Calculated properties

tetragonal GaO<sub>4</sub>SrY (#107) / DFT (PBE) (remark: without LO-TO splitting) / top zone-centre optical mode 675 cm-1
lonsdaleite Ge, shear strain of +3% between the [1-100] and [0001] directions / PET-OMAD-S (machine-learned potential) (remark: without LO-TO splitting) / top zone-centre optical mode 285 cm-1; vs lab value: unstrained Ge (4-layer polytype, P63/mmc): highest zone-centre phonon 299 cm⁻¹ (powder, Raman)
hexagonal B<sub>2</sub>NP (#187) / rev-vdW-DF2 (remark: without LO-TO splitting) / top zone-centre optical mode 1337 cm-1
tetragonal AlLa<sub>2</sub>O<sub>6</sub>Sc (#123) / SevenNet-l3i5 (machine-learned potential) (remark: without LO-TO splitting) / top zone-centre optical mode 725 cm-1
hexagonal N<sub>8</sub>Si<sub>3</sub>Sn<sub>3</sub> (#174) / PET-MAD-S 1.6+D3(BJ) (machine-learned potential) (remark: without LO-TO splitting) / top zone-centre optical mode 972 cm-1
anatase HfO<sub>2</sub>, shear strain of +1.2% between the [110] and [001] directions / DFT (PBEsol) (remark: without LO-TO splitting) / top zone-centre optical mode 658 cm-1; vs lab value: unstrained HfO2 (monoclinic, P21/c): highest zone-centre phonon 774 cm⁻¹ (highest Raman-active mode, Raman spectroscopy)
zinc-blende InP (#216), under biaxial strain of -2% in the (001) plane / DFT (LDA) (remark: without LO-TO splitting) / top zone-centre optical mode 318 cm-1; vs lab value: unstrained InP (zinc blende (B3), F-43m): highest zone-centre phonon 306.9 cm⁻¹ (confocal micro-Raman)
orthorhombic AlInPSb (#25), shear strain of +4.5% between the [010] and [100] directions / DFT (PBE) (remark: without LO-TO splitting) / top zone-centre optical mode 350 cm-1
trigonal Mo<sub>2</sub>W (#164) / DFT (PBEsol) (remark: without LO-TO splitting) / top zone-centre optical mode 241 cm-1
Cd2AsCl (P3m1), -1% uniaxial strain along [0001] / MACE-MPA-0 (machine-learned potential) (remark: doubtful: it relaxed to a cell whose proportions differ from the given one's by over 8%; without LO-TO splitting) / top zone-centre optical mode 206 cm-1
CuAu-ordered GaInSb<sub>2</sub>, shear strain of +1.8% between the [110] and [001] directions / DFT (PBEsol) (remark: without LO-TO splitting) / top zone-centre optical mode 201 cm-1
C, free-standing 2D crystal, in-plane uniaxial ε = +2%, ⊥ shortest lattice translation / PET-MAD-S 1.6 (machine-learned potential) (remark: without LO-TO splitting) / top zone-centre optical mode 1358 cm-1
YP (Fm-3m) / DFT (PBEsol) (remark: without LO-TO splitting) / top zone-centre optical mode 257 cm-1
tetragonal HfO<sub>6</sub>PbSr<sub>2</sub> (#123) / MACE-MPA-0 (machine-learned potential) (remark: without LO-TO splitting) / top zone-centre optical mode 714 cm-1
orthorhombic Al<sub>4</sub>As<sub>3</sub>Sb (#25) / DFT (PBEsol) (remark: without LO-TO splitting) / top zone-centre optical mode 370 cm-1
Cl<sub>2</sub>Co, free-standing 2D crystal, ε<sub>biax</sub> = +3.6% in plane / DFT (r2SCAN) (remark: without LO-TO splitting) / top zone-centre optical mode 246 cm-1
trigonal HfSSe (#156) / DFT (LDA) (remark: without LO-TO splitting) / top zone-centre optical mode 305 cm-1
trigonal CdMgO<sub>3</sub>Zn (#156) / SevenNet-0 (machine-learned potential) (remark: without LO-TO splitting) / top zone-centre optical mode 568 cm-1
hexagonal N<sub>2</sub>SiZn (#187) / rev-vdW-DF2 (remark: without LO-TO splitting) / top zone-centre optical mode 687 cm-1
tetragonal AlRh<sub>2</sub>Ti (#123) / DFT (LDA) (remark: without LO-TO splitting) / top zone-centre optical mode 329 cm-1
cubic SrF2 (Fm-3m), -2% biaxial strain in the (110) plane / DFT (LDA) (remark: without LO-TO splitting) / top zone-centre optical mode 320 cm-1; vs lab value: unstrained SrF2 (fluorite, Fm-3m): highest zone-centre phonon 383 cm⁻¹ (300 K)
TaMo5 (P2/m) / EAM (force field) (remark: without LO-TO splitting) / top zone-centre optical mode 274 cm-1
CsCl-type HgLa / DFT (PBEsol) (remark: without LO-TO splitting) / top zone-centre optical mode 80 cm-1
Ba2ZrGeO6 (Amm2) / MACE-MPA-0 (machine-learned potential) (remark: without LO-TO splitting) / top zone-centre optical mode 692 cm-1
SnOS (P4/nmm) / DFT (PBEsol) (remark: without LO-TO splitting) / top zone-centre optical mode 599 cm-1
cubic Br<sub>6</sub>Na<sub>2</sub>Os (#225) / MACE-MPA-0 (machine-learned potential) (remark: without LO-TO splitting) / top zone-centre optical mode 208 cm-1
trigonal AlGaN<sub>3</sub>Sc (#156) / MACE-MPA-0+D3(BJ) (machine-learned potential) (remark: without LO-TO splitting) / top zone-centre optical mode 689 cm-1
cubic HfKLaO<sub>6</sub>Sc (#216) / MACE-MPA-0 (machine-learned potential) (remark: without LO-TO splitting) / top zone-centre optical mode 780 cm-1
wurtzite CdTe (P63mc) / DFT (PBE) (remark: without LO-TO splitting) / top zone-centre optical mode 135 cm-1; vs lab value: CdTe (F-43m): highest zone-centre phonon 141 cm⁻¹ (Raman scattering)
cubic As<sub>2</sub>K (#227) / MACE-MPA-0 (machine-learned potential) (remark: without LO-TO splitting) / top zone-centre optical mode 136 cm-1
tetragonal GeHfO<sub>4</sub> (#115) / DFT (PBE) (remark: without LO-TO splitting) / top zone-centre optical mode 717 cm-1
trigonal Al<sub>4</sub>GaInN<sub>6</sub> (#156) / PET-OMat-S (machine-learned potential) (remark: without LO-TO splitting) / top zone-centre optical mode 821 cm-1